Computed values

DFT (LDA) gives Hf2CB in I41/amd, no. 141 (fixed Hf2CN cell) a density of states within about 0.2 eV of the Fermi level of 0.292 states/eV per atom.
DFT-PBEsol gives BeZn2S3 in P3m1, no. 156 (external pressure of 1 GPa) a calculated smallest direct gap of 2.797 eV.
DFT-r2SCAN gives stannite Cu2CdGeSe4 in I-42m, no. 121 ((001) biaxial strain, ε∥ = -3.6%, ε⊥ = 0) a lowest optical phonon at the zone centre (negative if imaginary) of 34.61 cm⁻¹.
DFT-r2SCAN gives Zr4IrGa in I422 a resistivity from phonons at 300 K (in the basal plane) of 284.5 μΩ cm, a resistivity from phonons at 300 K (along c) of 48.86 μΩ cm, an electron-phonon coupling constant λ of 0.797 and an electrons' mean free path at 300 K of 1.794 nm.
DFT-PBEsol gives Ta2O5 in Pmmn, no. 59 a lowest optical phonon at the zone centre (negative if imaginary) of 23.21 cm⁻¹, a mean lattice thermal conductivity at 300 K of 11.74 W/(m K) and a mean lattice thermal conductivity at 300 K with a single isotope of each element of 11.74 W/(m K). As measured, Ta2O5 (phase not stated) has a thermal conductivity of 0.2 W/(m K) (thin film coating, photothermal displacement).
DFT-r2SCAN gives NiCu2Si in I-4m2, no. 119 a bulk modulus of 191 GPa.
DFT-r2SCAN gives MgGeP2 in P-4m2, no. 115 (uniaxially strained by -1.5% along [100]) an energy relative to the unstrained cell of 1.907 meV/atom and a uniaxial stress, positive in tension of -1.827 GPa.
PET-MAD-S 1.6 (machine-learned potential) gives Nb2Ru3In in P4/mmm an energy of formation of -0.31 eV/atom.
DFT-PBEsol predicts that SrMgZn2Ge2 in P-3m1, no. 164 (remark: without LO-TO splitting) has a top optical phonon of 224 cm-1.
DFT-r2SCAN gives TaCoGe in P4/nmm (remark: without LO-TO splitting) a top optical phonon of 323 cm-1.
DFT-r2SCAN predicts that Mg6SSe2Te3 in Pm, no. 6 has a volume of 29.1 Å³/atom.
PET-MAD-S 1.6 (machine-learned potential) gives AgIn2BiS2 in I-4m2 (remark: metallic, and in good metals electrons carry most of the heat; the lattice part leaves out scattering by electrons, so may be too high) a lowest optical phonon at the zone centre (negative if imaginary) of 29.22 cm⁻¹, a mean lattice thermal conductivity at 300 K of 0.704 W/(m K), a lattice thermal conductivity across the c axis at 300 K of 0.861 W/(m K) and a mean lattice thermal conductivity at 300 K with a single isotope of each element of 0.705 W/(m K).
DFT-HSE06 predicts that YAl2 in P6/mmm, no. 191 (biaxially strained by +1% in the (0001) plane) has a density of states within about 0.2 eV of the Fermi level of 0.337 states/eV per atom, a mean Fermi velocity of 6.959 10⁵ m/s and a mean in-plane stress, positive in tension of 1.909 GPa.
DFT-r2SCAN gives tetragonal SrHfO3 in I4/mcm (+1.5% biaxial strain in the (100) plane) an energy relative to the unstrained cell of 6.547 meV/atom and a mean in-plane stress, positive in tension of 4.989 GPa.
DFT-r2SCAN gives Al4GeSb2Te in I-42m (remark: doubtful) a mean electron mass of 0.26 m_e.
DFT-r2SCAN gives Sr2InO3H in I4mm a volume of 15.7 Å³/atom.
HISS predicts that MgHgZn2S4 in P-4m2, no. 115 has a bulk modulus of 72 GPa.
DFT-r2SCAN predicts that Au2In2PbSb in R3m, no. 160 has an energy of formation of -0.14 eV/atom.
optB88-vdW gives GeSiC in Imm2, no. 44 (uniaxially strained by -1.5% along [100]) a density of states within about 0.2 eV of the Fermi level of 0.061 states/eV per atom, an energy relative to the unstrained cell of 2.646 meV/atom and a uniaxial stress, positive in tension of -3.692 GPa.
DFT-PBEsol gives Y2In3Ga3N8 in P3m1, no. 156 (remark: doubtful) a static permittivity of 13.5.
DFT (LDA) gives ordered Ta1.5Nb0.5Cr in P4/mmm, no. 123 (fixed Ta3NbMo2 cell) a density of states within about 0.2 eV of the Fermi level of 1.161 states/eV per atom.
rVV10 predicts that ZnBr2 in P42/nmc, no. 137 has a volume of 28.7 Å³/atom. In the lab, ZnBr2 (I41/acd) shows a volume of 29.42 Å³/atom (diffraction).
r²SCAN+D4 gives α-LiAlO2 in R-3m a calculated band gap of 7.69 eV.
B1WC predicts that BaAs2B2O7 in R32, no. 155 (fixed BaSb2B2O7 cell) has a calculated band gap of 5.24 eV.
DFT-PBEsol predicts that RbNaAg2Se2 in P-3m1, no. 164 (remark: without LO-TO splitting) has a top optical phonon of 167 cm-1.
MS1 gives Ge6SiO8 in F-43m, no. 216 (remark: doubtful: it includes the strain energy of another functional's geometry) an energy of formation of -1.49 eV/atom.
DFT-r2SCAN gives MgMnCo2 in P4/mmm, no. 123 (biaxially strained by -1.5% in the (001) plane) (remark: without LO-TO splitting) a top optical phonon of 299 cm-1.
DFT (LDA) predicts that Ge2STe in R3m (at 4 GPa) (remark: without LO-TO splitting) has a top optical phonon of 211 cm-1.
DFT-HSE06 predicts that Al4C2SSe in I-4, no. 82 (shear strain of +3.6% between the [100] and [001] directions) has a calculated smallest direct gap of 2.208 eV.
DFT-r2SCAN predicts that Al7N2P4As in R3m, no. 160 (fixed Ga7N2P4As cell) has a mean distance to the nearest neighbour of 2.182 Å and a mean distance from the Al site to its first shell of neighbours of 2.261 Å.
LDA (VWN) predicts that CaCd3F8 in Pm-3m, no. 221 has a calculated band gap of 3.37 eV.
DFT-PBEsol predicts that Cu2Co2PtNi in P4/mmm, no. 123 (biaxially strained by +0.5% in the (001) plane) has a lowest optical phonon at the zone centre (negative if imaginary) of 89.62 cm⁻¹.